Simulation summary

rhombohedral B7N6P (R3m) was studied in rSCAN, where its density of states N(E) averaged over approximately EF ± 0.4 eV equals 0.055 states/eV per atom.
Within r2SCAN meta-GGA, PtS (P42/mmc) (+0.75% shear strain between [110] and [001]) is found to have a strain energy Es of 0.095 meV atom⁻¹ and a shear stress σs of 0.217 GPa.
Within GGA-PBEsol, triclinic K2Ca2I5Br (P1) is found to have a B0 of 14 GPa.
Within BLYP, HfPtCu2 (P4/mmm) (remark: doubtful) is found to have an average band velocity magnitude at EF of 2.880 10⁵ m/s.
Within r2SCAN meta-GGA, tetragonal CsRbTe (P4/nmm) is found to have a static dielectric constant of 5.7.
Ti6PdAs2 (P-62m) was studied in PET-OMat-S (machine-learned potential), where its elastic modulus C44 equals 69.50 GPa, its νH equals 0.313, its longitudinal sound velocity vl (polycrystalline) equals 5.853 km/s, its polycrystalline transverse sound velocity equals 3.053 km/s and its elastic Debye temperature θD equals 400.0 K.
Within DFT-LDA, rhombohedral BaCu3Si (R3m) is found to have a computed E_gap of 0.00 eV.
Within TM, tetragonal MnPbSeTe (P4mm) (remark: not the ground state; doubtful: it includes the strain energy of another functional's geometry) is found to have a ΔEf of -0.25 eV/atom.
Zr2W3N5 (P-6m2) was studied in DFT-LDA, where its density of states N(E) averaged over approximately EF ± 0.2 eV equals 0.295 states/eV per atom.
Within MS-PBEl, tetragonal Zr4NiCu (I422) is found to have a ΔEf of -0.23 eV/atom.
hexagonal perovskite barium nickelate (-3% [0001] uniaxial strain, lateral dimensions fixed) was studied in OFR2, where its strain energy Es equals 10.35 meV atom⁻¹ and its σ (uniaxial, tension positive) equals -8.504 GPa.
RbCrF6 (R-3) (-3.6% biaxial strain in the (0001) plane, other dimensions held) was studied in r2SCAN meta-GGA, where its mean nearest-neighbour distance equals 1.898 Å, its min. F–1NN distance equals 1.765 Å and its longest center-to-vertex distance in the F coordination polyhedron equals 1.765 Å.
monoclinic Sr2H4SeS3 (Cm) (uniaxially strained by -3% along [001]) was studied in PBE0, where its computed Eg^dir equals 5.215 eV.
Experimentally, unstrained Ba3In2O6 (tetragonal, I4/mmm) has a band gap of 2.8 eV (powder). tetragonal Ba3In2O6 (I4/mmm) (uniaxially strained by +2% along [110]) was studied in HSE06 hybrid DFT, where its computed E_gap equals 2.03 eV.
Within DFT-LDA, tetragonal Ti3MoCu2 (P4/mmm) (remark: doubtful: it includes the strain energy of another functional's geometry) is found to have a ΔEf of -0.09 eV/atom.
When unstrained MnGaGe (Cu2Sb type, P4/nmm) is measured, the ordered moment is 1.66 μB (for Mn, M(I) site). Within r²SCAN+rVV10, tetragonal MnGaGe (P4/nmm) (-3.6% biaxial (100) strain at constant perpendicular cell length) is found to have a density of states N(E) averaged over approximately EF ± 0.2 eV of 0.357 states/eV per atom, a spin polarisation in the vicinity of the Fermi level of 37.50 %, a highest spin magnetic moment among all atomic sites of 2.577 μB, a strain energy Es of 22.17 meV atom⁻¹ and an average in-plane stress (tensile positive) of -7.800 GPa.
Tl2SeSO5 (P1) was studied in r2SCAN meta-GGA, where its directional harmonic mean hole mass ⟨1/mh*⟩⁻¹ equals 1.457 m_0.
Within r²SCAN+SOC, orthorhombic NbW3 (Immm) (at 6 GPa) is found to have a density of states N(E) averaged over approximately EF ± 0.2 eV of 0.363 states/eV per atom and an average band velocity magnitude at EF of 7.735 10⁵ m/s.
Within PET-OMat-S (machine-learned potential), tetragonal Na2Mg2SbAs (P4/nmm) ((2,2) superlattice) is found to have a mean phonon thermal conductivity κph at a temperature of 300 K of 1.159 W m⁻¹ K⁻¹, a 300 K lattice thermal conductivity (LTC) transverse to the c axis of 1.429 W m⁻¹ K⁻¹, a c-axis component of the lattice thermal conductivity tensor at 300 K of 0.617 W m⁻¹ K⁻¹ and a directionally averaged lattice thermal conductivity at 300 K without isotope scattering of 1.189 W m⁻¹ K⁻¹.
CsRbCa2Bi2 (P4mm) was studied in DFT-LDA, where its ΔEf equals -0.86 eV/atom.
Within r2SCAN meta-GGA, monoclinic MgZnHf4In6 (C2/m) is found to have a ΔEf of -0.24 eV/atom.
NaBrF2 (P63/mmc) was studied in r²SCAN+D3(BJ), where its static dielectric constant equals 6.1.
Within GGA-PBEsol, trigonal Ga3N2As (P3m1) (under biaxial strain of +2% in the (10-10) plane) (remark: without LO-TO splitting) is found to have a highest-frequency Γ mode without LO–TO splitting of 612 1/cm.
ScAu4 (I4/m) was studied in GGA-PBEsol, where its V/N equals 17.2 Å3/atom.
Within r2SCAN meta-GGA, tetragonal Ti3Au (P4/mmm) is found to have a wavenumber of the lowest-lying optical phonon at the Brillouin zone centre (negative if imaginary) of 101.7 1/cm.
Within HISS, cubic Hf2MnPd (Fm-3m) is found to have a V/N of 17.1 Å3/atom.
rhombohedral Zr3TaC2N2 (R-3m) (under biaxial strain of +3% in the (0001) plane) was studied in GGA-PBEsol (remark: without LO-TO splitting), where its highest-frequency Γ mode without LO–TO splitting equals 634 1/cm.
When BAs (F-43m) is measured, the band gap is 1.82 eV (zincblende). cubic boron arsenide (F-43m) was studied in HSE06 hybrid DFT, where its computed E_gap equals 1.82 eV.
Within r2SCAN meta-GGA, rhombohedral Ba3MoO6 (R-3) is found to have a wavenumber of the lowest-lying optical phonon at the Brillouin zone centre (negative if imaginary) of 60.68 1/cm.
Within GGA-PBEsol, orthorhombic calcium thioaluminate (CaAl2S4) (Cccm) is found to have a wavenumber of the lowest-lying optical phonon at the Brillouin zone centre (negative if imaginary) of 75.29 1/cm, a ⟨ε∞⟩ of 5.226, a mean phonon thermal conductivity κph at a temperature of 300 K of 3.363 W m⁻¹ K⁻¹, a directionally averaged lattice thermal conductivity at 300 K without isotope scattering of 3.387 W m⁻¹ K⁻¹ and a mean long-wavelength refractive index of 2.286.
tetragonal Cs2MoOF5 (I4mm) (-3.6% biaxial (001) strain at constant perpendicular cell length) was studied in mBJ, where its highest spin magnetic moment among all atomic sites equals 0.934 μB.
Within PET-OMat-S (machine-learned potential), cubic Nb4Rh4Sn3Sb (P-43m) (under biaxial strain of +0.5% in the (111) plane) (remark: without LO-TO splitting) is found to have a highest-frequency Γ mode without LO–TO splitting of 223 1/cm.